Calculated properties

Formula	Space group	Method	Atomic volume [Å3/atom]	experiment
Pt2Mo-type MoNi2	Immm	r²SCAN+rVV10	11.9	-
GdRuPO	P4/nmm	r²SCAN	15.9	-
silver bismuth ditelluride	I-42d	r²SCAN+rVV10	37.6	AgBiTe2 (P-3m1): volume = 29.89 Å³/atom (diffraction)
ordered Mg0.75Cd0.25S	Pm-3m	r²SCAN+rVV10	18.2	-
Nb5Ga3	I4/mcm	revTPSS	16.5	volume = 16.78 Å³/atom (diffraction)
Mg2Ir2Ge	C2/c	r²SCAN	17.6	-
Ta4GaC3	P63/mmc	r²SCAN	12.7	-
Cd3O2S	Cc	r²SCAN	18.8	-
tripotassium arsenide	P63/mmc	HSE06+D3	34.2	volume = 36.99 Å³/atom (diffraction)
niobium indium carbide MAX phase	-	r²SCAN	15.8	-
Pd3B	Pnma	r²SCAN	12.7	volume = 12.49 Å³/atom (diffraction)
ScSbS3	P21/m	r²SCAN+rVV10	23.2	-
TiPt2	I4/mmm	r²SCAN	15.6	-
Ca2PF	R-3m	r²SCAN	20.9	-
ErNiGa4	Cmcm	GGA-PBEsol	16.3	-
ZB indium monophosphide	-	HSE06+D3	24.8	volume = 25.03 Å³/atom (diffraction)
CaTb2S4	I-42d	r²SCAN	21.1	-
Zr3N2	R-3c	r²SCAN	14.5	-
NiBe2	I4/mmm	r²SCAN	8.5	-
Sr5HgSi2	I4/mcm	r²SCAN	34.2	-
Na2MgSnS4	C2	r²SCAN+rVV10	22.5	-
AgMgInSe3	C2221	r²SCAN+rVV10	27.0	-
AgInSeS	I212121	HSE	26.4	-
AlTa3O9	Pmc21	r²SCAN	11.8	-